Computed values

According to r²SCAN+D3(BJ), rhenium-site tungsten (W_Re) in LiBa2ReN4 [P21/m] (1 in 4) has a total spin moment ms of the cell of 1 μB and a maximum local spin moment of 0.482 μB. According to PET-OMAD-S (machine-learned potential), a neutral copper vacancy (V_Cu) (site 2 of 3) in Sr2Cu4AlGe3 [P-4m2] (30-atom cell, from the pure elements) has a ΔEf of 0.9 eV. At the r2SCAN meta-GGA level, a (100) surface slab of Fe3Ir (about 8 Å thick ({0001} on the underlying hexagonal axes), with Ru for the outermost Fe) shows a net magnetic moment μ of 0.7 μB per atom. According to PET-MAD-S 1.6 (machine-learned potential), Au substituting for Hg (site 1 of 2) in CdHg3Te4 [Amm2] (1 in 12) has a substitution energy E_sub of 0.7 eV. According to rev-vdW-DF2, As substituting for Sn (8-fold site) in La2Rh4AgSn3 [C222] (1 in 9) has a density of states within about 0.4 eV of the Fermi energy of 0.626 states/eV per atom. According to HSE06 hybrid DFT, Hf4ZrC2N3(110) surface [I4mm] (4.6 Å film) has a calculated band gap of 0.0 eV. According to HISS, scandium-site yttrium (Y_Sc) (5-fold site) in Sc3AlO6 [C2/m] (1 in 12) has a calculated largest energy gap near the Fermi level of 5.984 eV and a calculated electronic gap between occupied and empty levels of 5.984 eV. At the r2SCAN meta-GGA level, Cu8Si(100) surface [I4/mmm] (7.5 Å film) shows a density of states within about 0.2 eV of the Fermi energy of 0.339 states/eV per atom. According to DFT-LDA, magnesium metatitanate(100) surface [P-1] (20.1 Å film) (remark: doubtful: it includes the strain energy of another functional's geometry) has a specific surface energy of 1.0 J/m2. According to N12, K2TlFeO4 [I-4] (remark: not the ground state) has a net magnetic moment μ of 0.6 μB per atom. According to DFT (PBEsol), Ge5Si4C(11-20) surface [R3m] (3.8 Å film) has an electron affinity χ of 4.5 eV. At the HSE06 hybrid DFT level, CaPS3 [P21/c] shows a lattice parameter along the a axis of 6.599 Å, a b of 7.328 Å and a cell parameter along the c axis of 11.16 Å. In the lab, CaPS3 (P21/c) shows a = 6.532, b = 7.281, c = 11.101 Å (on the paper's own axes).